{"compound": "rock-salt PbTe", "system": "(110) in-plane biaxial strain of -1.5%", "method": "PBE", "remark": "doubtful", "mean high-frequency relative permittivity": 27.85, "n_∞ (orientational average)": 5.277, "experiment": "unstrained PbTe (Fm-3m): refractive index = 5.5 (infrared, over 3.5-40 um); unstrained PbTe (NaCl type, Fm-3m): electronic permittivity = 32.8 (300 K)"}
{"compound": "In₂GaAlP₄", "space_group": "Cm, monoclinic", "method": "PBEsol", "remark": "doubtful", "mean high-frequency relative permittivity": 10.29, "n_∞ (orientational average)": 3.208}
{"compound": "wurtzite CuI", "space_group": "P63mc", "method": "PBE", "remark": "doubtful", "mean high-frequency relative permittivity": 6.228, "n_∞ (orientational average)": 2.496, "experiment": "CuI (F-43m): electronic permittivity = 5.5 (optical dielectric constant); CuI (marshite, F-43m): refractive index = 2.345 (at 589 nm)"}
{"compound": "In₃BP₄", "space_group": "P-43m, cubic", "method": "PBEsol", "remark": "doubtful", "mean high-frequency relative permittivity": 13.29, "n_∞ (orientational average)": 3.645}
{"compound": "BaCdAsF", "space_group": "P4/nmm, tetragonal", "system": "+3% strain along [001], no Poisson relaxation", "method": "PBEsol", "remark": "doubtful", "mean high-frequency relative permittivity": 8.667, "n_∞ (orientational average)": 2.944}
{"compound": "zinc-blende ZnS", "space_group": "F-43m, cubic", "method": "PBEsol", "mean high-frequency relative permittivity": 6.095, "n_∞ (orientational average)": 2.469, "signed birefringence (n_ε − n_ω)": 0.000, "experiment": "electronic permittivity = 5.13, refractive index = 2.25 (zincblende, at 10600 nm); ZnS (wurtzite, P63mc): size of the birefringence = 0.004 (single crystal, at 1400 nm)"}
{"compound": "Ga2AlPAs2", "space_group": "P3m1", "method": "PBEsol", "remark": "doubtful", "mean high-frequency relative permittivity": 12.38}
{"compound": "rock-salt SrS", "space_group": "Fm-3m, cubic", "method": "PBE", "mean high-frequency relative permittivity": 4.651, "n_∞ (orientational average)": 2.156, "signed birefringence (n_ε − n_ω)": 0.000, "experiment": "electronic permittivity = 4.4 (rock-salt), refractive index = 2.107 (at 589 nm, tabulated sodium D-line value)"}
{"compound": "vacancy-ordered double perovskite Rb₂SnBr₆", "space_group": "Fm-3m, cubic", "system": "(110) in-plane biaxial strain of -0.5%", "method": "PBE", "remark": "doubtful", "mean high-frequency relative permittivity": 3.288, "n_∞ (orientational average)": 1.813}
{"compound": "InGaS₂", "space_group": "R3m, rhombohedral", "method": "PBE+D3(BJ)", "remark": "doubtful", "mean high-frequency relative permittivity": 6.933, "n_∞ (orientational average)": 2.633}
{"compound": "wurtzite AgBr", "method": "PBEsol", "remark": "doubtful", "mean high-frequency relative permittivity": 4.923, "n_∞ (orientational average)": 2.219, "experiment": "AgBr (Fm-3m): electronic permittivity = 4.6 (from n squared); AgBr (bromargyrite (halite type), Fm-3m): refractive index = 2.253 (at 589 nm)"}
{"compound": "K₂MgO₂", "space_group": "Immm, orthorhombic", "method": "PBEsol", "remark": "doubtful", "mean high-frequency relative permittivity": 3.519, "n_∞ (orientational average)": 1.876}